Computed values

Crystal	Symmetry	Case	Method	Remark	Cell volume per atom [A^3/atom]	measured
KTlCdSnS4	I222, no. 23	-	PBEsol+D3	-	24.0	-
GaSb	Pa-3	-1.6% biaxial strain in the (111) plane	PET-OMAD-S (machine-learned potential)	-	25.5	-
C5H8S3	C2/c, no. 15	-	rVV10	-	11.5	-
intermetallic Nb5WCo4	P4/mmm, no. 123	-	PET-OMat-S (machine-learned potential)	doubtful: it relaxed to a cell whose proportions differ from the given one's by over 8%	15.3	-
Ga7P2As3Sb2	Cm, no. 8	-	DFT-PBEsol	-	23.4	-
ScSb3Se6	R-3m, no. 166	(0001) in-plane biaxial strain of -1%	r2SCAN+rVV10	-	26.3	-
manganese iridium copper germanide (MnIr4CuGe2)	P4/mmm, no. 123	-	DFT-r2SCAN	not the ground state	13.7	-
GaSeF	P63mc, no. 186	-	DFT-r2SCAN	-	15.9	-
intermetallic NbWCo9Cu	R3m, no. 160	-	DFT-HSE06	doubtful: the cell isn't fully relaxed	12.5	-
intermetallic WRhCoCu	F-43m, no. 216	-	DFT-r2SCAN	-	13.1	-
ScGe2	Cmcm	-	GAM	doubtful: it relaxed to a cell whose proportions differ from the given one's by over 8%	17.8	-
strontium nitride (Sr3N2)	P-3m1, no. 164	-	DFT-PBEsol	-	24.3	-
Hf3TaS2Te5Se	Pm	-	HSE06+D3(BJ)	-	25.0	-
intermetallic Ti5Mo4Al	P4/mmm, no. 123	-	EAM (force field)	-	16.7	-
tungsten arsenide (WAs)	I41md, no. 109	-	SevenNet-0 (machine-learned potential)	-	16.6	-
intermetallic Rh7Sn3	C2/m, no. 12	3 GPa	DFT-PBEsol	-	15.1	-
C4H16Cl4FeN2	P21/c, no. 14	-	rVV10	-	11.1	volume 11.92 Å³/atom (173 K, diffraction)
barium silver sodium selenide (BaAgNaSe2)	Cmme, no. 67	-	DFT-PBEsol	-	25.9	-
YSO	C2/m, no. 12	Cm-type order, 54% pairs of dissimilar atoms	DFT-PBEsol	-	17.2	-
intermetallic TiTaAl	P63/mmc, no. 194	-	mBEEF	-	16.2	-
Hf2SnS4Te2	P3m1, no. 156	(0001) in-plane biaxial strain of -1.6%	rev-vdW-DF2	-	24.8	-
ScAuSn	P-62m	-	DFT-PBEsol	-	20.6	ScAuSn (F-43m): volume 22.04 Å³/atom (diffraction)
Zr3GaN	Cmcm	+2% uniaxial strain along [001]	DFT-PBEsol	-	16.9	-
intermetallic MgYCu2	P63/mmc, no. 194	5 GPa	SevenNet-0 (machine-learned potential)	-	17.8	-
Sc3Tl	Pm-3m	-	MACE-MPA-0 (machine-learned potential)	-	23.7	-
intermetallic ZrAu2	Cmmm, no. 65	-	DFT-PBEsol	-	18.0	-
ZnTiO3	I4/mcm	-	vdW-DF-C09	-	10.3	-
intermetallic La2Ni2Au3	C2/m, no. 12	-	MACE-MPA-0 (machine-learned potential)	-	20.5	-
PbAs2O6	P-31m, no. 162	-	DFT-PBEsol	-	12.8	-
ordered Mg0.75Hg0.25Te0.25Se0.75	Imm2, no. 44	-	DFT-HSE06	-	28.7	-
intermetallic HfScIr2	P42/mmc, no. 131	+3.6% strain applied along the [100] axis	DFT-r2SCAN	-	17.1	-
ruthenium aluminum silicide (Ru3Al2Si)	Cmmm, no. 65	(100) in-plane biaxial strain of +4.5%	MACE-MPA-0 (machine-learned potential)	-	14.0	-